Calculated properties

According to RPBE, Ga2AlSb3 (P3m1) has a calculated band gap of 0.16 eV.
At the r2SCAN+D3(BJ) level, orthorhombic Al1 As4 B3 (Imm2, orthorhombic) shows a cell volume per atom of 15.7 Å^3/atom.
At the GGA-PBE level, orthorhombic Cr1 Mo1 N2 (Pmm2, orthorhombic) shows a cell volume per atom of 9.2 Å^3/atom.
At the PET-OMat-S (machine-learned potential) level, LaAg (Pm-3m) shows a polycrystalline longitudinal elastic wave velocity vl of 3.178 km s⁻¹, a speed of sound (shear waves, polycrystal) of 1.619 km s⁻¹ and a Debye temperature from elastic constants of 177.5 K. In the lab, it shows a Debye temperature of 125 K (cubic, calorimetric).
According to GGA-PBE, wurtzite ZnS has a bulk modulus K of 63 GPa. Experiment gives it a bulk modulus of 76 GPa (single crystal).
At the PBE+D3(BJ) level, an atomically thin sheet of Al1 B1 P2 shows an ionization potential of 5.33 eV.
At the GGA-PBEsol level, beta1-V2H (+3% (001) biaxial strain, out-of-plane dimension fixed) shows a density of electronic states g(E) within roughly 0.2 eV on either side of the Fermi level of 0.757 states/eV per atom and a mean carrier speed at the Fermi energy of 3.232 10⁵ m/s.
According to r2SCAN meta-GGA, trigonal Nb1 Re1 S2 Se2 (P3m1, trigonal) has a density of electronic states g(E) within roughly 0.2 eV on either side of the Fermi level of 0.593 states/eV per atom, a spin polarization near the Fermi level of 19.17 % and a highest spin moment of any atom of 0.520 μB.
According to r2SCAN meta-GGA, tetragonal Co4 Ni1 Si10 (I4/mmm, tetragonal) has a density of electronic states g(E) within roughly 0.4 eV on either side of the Fermi level of 0.259 states/eV per atom.
According to SevenNet-l3i5 (machine-learned potential), trigonal B2 K3 Nb3 O12 (P31m, trigonal) has a cell volume per atom of 13.9 Å^3/atom. When it is measured, the volume is 13.16 Å³/atom (diffraction).
At the rev-vdW-DF2 level, GaAlPSb (Pmm2) shows a cell volume per atom of 25.1 Å^3/atom.
At the r2SCAN meta-GGA level, orthorhombic O1 Rb1 Se1 Y1 (Pmm2, orthorhombic) shows a conduction-band effective mass of 0.42 m_0.